1. C15 MgZn2 (space group Fd-3m): SevenNet-l3i5 (machine-learned potential) cell volume per atom 16.9 Å³/atom; vs measured: MgZn2 (P63/mmc): volume 16.23 Å³/atom (diffraction)
2. GeSi$_{3}$O$_{8}$ (space group P3, no. 143): revPBE orientationally averaged effective hole mass (harmonic average) 1.922 m₀
3. zincblende LiCl: PBE crystallographic density D$_{x}$ 1.675 g/cm³, avg. NN distance r$_{NN}$ 2.390 Å, length of lattice vector a 5.519 Å, smallest separation between any lithium atom and another atom 2.390 Å; vs measured: LiCl (Fm-3m): density 2.1 g/cm³ (given as relative density)
4. AlBN$_{2}$ (space group P-4m2, no. 115), (100) biaxial strain, ε = -1%: r2SCAN average electron effective mass 0.41 m₀
5. FeSbO$_{4}$ (space group F222, no. 22), ε$_{biax}$ = +2.4% in the (100) plane, all other strains zero: LDA+U net magnetization 0.00 μB/atom
6. beta-Ge$_{3}$N$_{4}$: PBEsol (remark: doubtful: it includes the strain energy of another functional's geometry) formation enthalpy -0.19 eV atom⁻¹; vs measured: Ge3N4 (phase not stated): formation enthalpy -63 kJ/mol
7. hcp Zn (space group P6$_{3}$/mmc, no. 194), uniaxial strain ε = +2% along [0001]: PET-OMat-S (machine-learned potential) (remark: doubtful: it relaxed to a cell whose proportions differ from the given one's by over 8%) wavenumber of the lowest-lying optical phonon at the Brillouin zone centre (negative if imaginary) 60.34 1/cm
8. Zr$_{3}$Mn$_{3}$Bi$_{2}$ (space group R32, no. 155), magnetic ordering: ferromagnetic: AM05 net magnetization 0.80 μB/atom
9. Sn4SSe3 (space group Pm): rVV10 avg. NN distance at the Sn site (3 neighbors) 2.803 Å
10. Cu: LDA C44 110.5 GPa, isotropic Poisson ratio (VRH) 0.343, longitudinal wave speed c$_{L}$ in a polycrystal 5.493 km/s, v$_{t}$ (polycrystal) 2.688 km/s, Debye temperature from elastic constants 406.4 K; vs measured: C44 75.4 GPa (fcc), Poisson's ratio 0.343 (A1 (fcc)), longitudinal speed of sound 4760 m/s, or 4.76 km/s (fcc), transverse speed of sound 2.27 km/s (approximate), Debye temperature 310 K (fcc, X-ray diffraction)
11. Cr$_{2}$HfTiN$_{4}$ (space group P2/m, no. 10), +3.6% [100]/[010] shear strain: TPSS (remark: doubtful) density of states within about 0.2 eV of the Fermi energy 0.243 states/eV per atom, spin polarisation of the electronic states near the Fermi level -77.29 %, maximum atom-resolved spin moment 2.334 μB
12. SnGeO$_{4}$ (space group Cmmm, no. 65): revPBE cell volume per atom 11.7 Å³/atom
13. H2NiO2 (space group P-3m1), at 1 GPa: rev-vdW-DF2 cell volume per atom 7.5 Å³/atom; vs measured: H2NiO2 (P-3m1) at ambient pressure: volume 7.80 Å³/atom (293 K, diffraction)
14. Pr$_{3}$Fe$_{3}$Ga$_{4}$Al$_{4}$ (space group Immm, no. 71): PBE (remark: 4f levels left out) theoretical gap between occupied and unoccupied bands at the sampled k-points (may overestimate the band gap, reported as 0 below 0.1 eV) 0.00 eV
15. Ta (space group Im-3m): PBE crystallographic density D$_{x}$ 16.40 g/cm³, avg. NN distance r$_{NN}$ 2.876 Å, length of lattice vector a 3.321 Å, avg. NN distance at the Ta site (8 neighbors) 2.876 Å; vs measured: density 16.69 g/cm³ (given as specific gravity), a = 3.306 Å (cubic, powder)
16. SnGe (space group F-43m): PBEsol (remark: doubtful) density of states within about 0.2 eV of the Fermi energy 0.047 states/eV per atom